First-principles data

We ran SCAN on C5H9NO3S (P1, #1) and found that its calculated smallest direct gap is 4.653 eV. We ran MACE-MPA-0 (machine-learned potential) on YbMn2Sn2 (I4/mmm) (remark: not the ground state) and found that its elastic constant C44 is 25.42 GPa and its Poisson's ratio (Hill average) is 0.263. We ran LDA on the Rh-Pt-Ag compound RhPt4Ag3 (P3m1, #156) and found that its density of states within about 0.2 eV of the Fermi level is 1.290 states/eV per atom and its largest spin moment on one atom is 0.001 μB. We ran r²SCAN on the lutetium silver oxide LuAgO2 (P6_3/mmc, #194) (+1.12% [0001]/[1-100] shear strain) (remark: doubtful) and found that its hole mass (harmonic mean over directions) is 1.375 m_e. Measurements on unstrained PbSnO3 (Fd-3m) find a band gap of 2.8 eV (powder, UV-vis diffuse reflectance). When lead metastannate (C2/m, #12) (ε_biax = -0.75% in the (001) plane) is calculated with TM, the calculated band gap is 2.03 eV. We ran HSE12s on ordered Sr1.5Ca1.5Sn5 (C2, #5) and found that its volume is 30.4 Å³/atom. When the barium ytterbium nickel oxide BaYb2NiO5 (Immm, #71) is calculated with HLE17 (remark: 4f moments left out), the largest spin moment on one atom is 1.573 μB. We ran r²SCAN on the Hf-Cu compound Hf3Cu (P4/mmm, #123) and found that its density is 12.79 g/cm³, its mean distance to the nearest neighbour is 2.896 Å, its lattice constant a is 3.149 Å, its lattice constant c is 7.842 Å and its mean distance from the Hf site to its 14 nearest neighbours is 3.187 Å. When LaCuSTe (R-3m) is calculated with GGA-PBEsol, the density is 6.059 g/cm³, the mean distance to the nearest neighbour is 2.699 Å, the lattice constant a is 4.515 Å, the lattice constant c is 33.73 Å and the mean distance from the La site to its 4 nearest neighbours is 2.794 Å. We ran HSE06+D3 on C7H5NO5 (P-1, #2) (ε_biax = -1.5% in the (001) plane) and found that its calculated smallest direct gap is 3.580 eV. Experimentally, AuI (P42/ncm) has a volume of 32.48 Å³/atom (diffraction). When gold(I) iodide (Cmcm, #63) is calculated with BEEF-vdW (remark: doubtful: it relaxed to a cell whose proportions differ from the given one's by over 8%), the volume is 44.5 Å³/atom. When C2H6N10O2 (P-1, #2) is calculated with AK13 (remark: doubtful), the mean electron mass is 5.82 m_e. When ordered Mg0.6Hg0.4Se (I-4m2, #119) (ε_biax = -0.75% in the (001) plane) is calculated with HSE06, the calculated smallest direct gap is 1.427 eV, the energy relative to the unstrained cell is 0.441 meV/atom and the mean in-plane stress, positive in tension is -0.342 GPa. When MnNi2Al3 (P4/mmm) is calculated with r²SCAN (remark: not the ground state), the net moment is 0.50 μB/atom. We ran HSE06 on the sodium lithium tin chloride NaLiSn2Cl6 (R3, #146) and found that its calculated smallest direct gap is 4.167 eV and its hole mass (harmonic mean over directions) is 1.454 m_e. When the W-Ni-Ga compound W6NiGa (Pm-3, #200) is calculated with OFR2, the density of states within about 0.2 eV of the Fermi level is 0.564 states/eV per atom. When the Zn-Pd-In compound ZnPd2In (Fm-3m, #225) is calculated with r²SCAN, the density of states within about 0.2 eV of the Fermi level is 0.348 states/eV per atom, the mean Fermi velocity is 10.29 10⁵ m/s, the shear modulus (Hill average) is 24.02 GPa, the Young's modulus (Hill average) is 68.30 GPa, the elastic constant C11 is 152.7 GPa and the elastic constant C12 is 142.0 GPa. As measured, FeTiO3 (ilmenite, R-3) has an ordered moment of 4 μB (for Fe). We ran HSE06 on perovskite iron(II) titanate (Pnma, #62) (remark: not the ground state) and found that its largest spin moment on one atom is 3.673 μB. When Sn3Mg2Se2Te3 (Immm) (-1.5% biaxial strain in the (001) plane) is calculated with HSE06, the lattice constant a is 4.147 Å, the lattice constant b is 6.101 Å, the lattice constant c is 21.59 Å, the density is 5.749 g/cm³, the mean distance to the nearest neighbour is 2.885 Å and the shortest distance from Te to its first shell of neighbours is 2.983 Å. We ran HLE16 on strontium orthogermanate (Ama2, #40) and found that its calculated band gap is 5.04 eV. We ran LDA on β-cobalt pyrophosphate and found that its calculated band gap is 0.00 eV. We ran EAM (force field) on Mo6Al7 (R-3m) (+1% uniaxial strain along [0001]) (remark: doubtful: it relaxed to a cell whose proportions differ from the given one's by over 8%) and found that its volume is 16.3 Å³/atom. When lanthanum diantimonide (P4/nmm, #129) is calculated with HSE06, the density of states within about 0.4 eV of the Fermi level is 0.616 states/eV per atom. Experiment gives unstrained Fe2AlB2 (Cmmm) an ordered moment of 1.3 μB (for Fe, 8 K, neutron powder diffraction). We ran HSE06 on Fe2AlB2 MAB phase (uniaxially strained by +3.6% along [100]) and found that its density of states within about 0.2 eV of the Fermi level is 0.152 states/eV per atom, its spin polarisation near the Fermi level is -8.97 % and its largest spin moment on one atom is 1.806 μB.